First-principles data

Calculations on SSe$_{3}$W$_{2}$ (P3m1, trigonal) (under uniaxial strain of +0.75% in the [1$\bar{1}$00] direction) with GFN1-xTB (tight binding) yield a volume of 18.4 Å³ per atom. Calculations on Ti2GeO6 (C222) with PET-OMAD-S (machine-learned potential) yield a volume of 18.7 Å³ per atom. With TPSS, we obtain for S (sulfur) (Pm$\bar{3}$m, cubic) (under uniaxial strain of +1.5% in the [111] direction) (remark: doubtful: the k-mesh, or the interpolation on it, may be too coarse) a volume of 17.4 Å³ per atom. Experiment gives unstrained S (Fddd) a volume of 25.76 Å³/atom (298 K, diffraction). Calculations on zinc-blende indium antimonide (under uniaxial strain of -2% in the [001] direction) with PET-OMat-S (machine-learned potential) yield a volume of 36.3 Å³ per atom. As measured, unstrained InSb (F-43m) has a volume of 33.85 Å³/atom (diffraction). With PBEsol, we obtain for Ga3Al2AsSb4 (Cm) (-2% biaxial strain in the (001) plane) a volume of 26.9 Å³ per atom. Calculations on VSe (vanadium monoselenide) (P6$_{3}$mc, hexagonal) with PET-OMat-S (machine-learned potential) yield a volume of 23.9 Å³ per atom. Experimentally, VSe (P63/mmc) has a volume of 16.59 Å³/atom (diffraction). With PBEsol, we obtain for alpha-germanium telluride (R3m, rhombohedral) (biaxial ε$_{∥}$ = -0.8%, (10$\bar{1}$0) plane) a volume of 25.8 Å³ per atom. When unstrained GeTe (Fm-3m) is measured, the volume is 27.27 Å³/atom (diffraction). Calculations on AgAlCu (P3m1, trigonal) (under 9 GPa) with PBEsol yield a volume of 13.6 Å³ per atom. Calculations on HfSSe$_{3}$Sn (P3m1, trigonal) with PBE+D3(BJ) yield a volume of 24.4 Å³ per atom. Calculations on Li$_{2}$ScSe$_{4}$Ta (P2/m, monoclinic) with PBE yield a volume of 19.5 Å³ per atom. Calculations on Mo$_{3}$Re$_{7}$ (P3m1, trigonal) with PBEsol yield a volume of 14.9 Å³ per atom. With PET-OMAD-S (machine-learned potential), we obtain for Ge7Si (P3m1) a volume of 22.4 Å³ per atom. With AM05, we obtain for BiFeO$_{6}$Sr$_{2}$ (Fm$\bar{3}$m, cubic) (remark: not the ground state; doubtful) a volume of 13.4 Å³ per atom. With MACE-MPA-0 (machine-learned potential), we obtain for SSeZn$_{2}$ (Cm, monoclinic) (biaxial ε$_{∥}$ = +1%, (100) plane) a volume of 22.2 Å³ per atom. Calculations on CuNiSn$_{2}$ (Pnnm, orthorhombic) with PBE yield a volume of 18.3 Å³ per atom. With SevenNet-0 (machine-learned potential), we obtain for wurtzite magnesium selenide (P6$_{3}$mc, hexagonal) a volume of 27.0 Å³ per atom. Calculations on Ga2SeS (P63mc) (-1.5% biaxial strain in the (0001) plane) with PBE+D3(BJ) yield a volume of 22.5 Å³ per atom. With PBE+D3(BJ), we obtain for CHfPbSn (Pmm2, orthorhombic) a volume of 23.2 Å³ per atom. With PBE, we obtain for CdCu$_{2}$Sn (P$\bar{6}$m2, hexagonal) (biaxial ε$_{∥}$ = +1.2%, (11$\bar{2}$0) plane) a volume of 19.2 Å³ per atom. Calculations on Al$_{4}$S$_{2}$SeTe (P3m1, trigonal) with PBE+D3 yield a volume of 24.9 Å³ per atom. With BLYP, we obtain for fcc titanium a volume of 17.8 Å³ per atom. Experimentally, Ti (P63/mmc) has a volume of 17.64 Å³/atom (diffraction). With PET-OMAD-S (machine-learned potential), we obtain for vacancy-ordered double perovskite cesium hafnium iodide (biaxial ε$_{∥}$ = +3%, (110) plane) a volume of 44.3 Å³ per atom. Measurements on unstrained Cs2HfI6 (Fm-3m) find a volume of 43.46 Å³/atom (diffraction). Calculations on NaInO$_{2}$ (sodium indate) (R$\bar{3}$m, rhombohedral) (biaxial ε$_{∥}$ = +1.6%, (0001) plane) with SevenNet-0 (machine-learned potential) yield a volume of 13.2 Å³ per atom. Calculations on Al$_{5}$Nb (P6$_{3}$22, hexagonal) with PET-OMat-S (machine-learned potential) yield a volume of 16.3 Å³ per atom. With PET-OMat-S (machine-learned potential), we obtain for CoNi3Ge4 (Pm) a volume of 13.5 Å³ per atom. With PBE, we obtain for AlC$_{2}$Nb$_{3}$ (P6$_{3}$/mmc, hexagonal) a volume of 13.5 Å³ per atom. With PBEsol, we obtain for O$_{9}$Sr$_{3}$Ti$_{2}$Zr (P4/mmm, tetragonal) a volume of 12.6 Å³ per atom. With MACE-MPA-0 (machine-learned potential), we obtain for As$_{2}$Cr$_{2}$I$_{2}$V (C2/m, monoclinic) (under uniaxial strain of +0.8% in the [001] direction) a volume of 24.3 Å³ per atom. Calculations on SSeW (P$\bar{6}$m2, hexagonal) with GFN1-xTB (tight binding) yield a volume of 17.9 Å³ per atom. Calculations on AsCaClMg (Pmm2, orthorhombic) with PBE yield a volume of 24.8 Å³ per atom. Calculations on Co$_{2}$NiRuSi$_{8}$ (C2/m, monoclinic) (under 12 GPa) with MS2 yield a volume of 12.4 Å³ per atom. Calculations on MnTe (manganese telluride) (P6$_{3}$/mmc, hexagonal) with MACE-MPA-0 (machine-learned potential) yield a volume of 23.9 Å³ per atom. As measured, it has a volume of 25.20 Å³/atom (diffraction).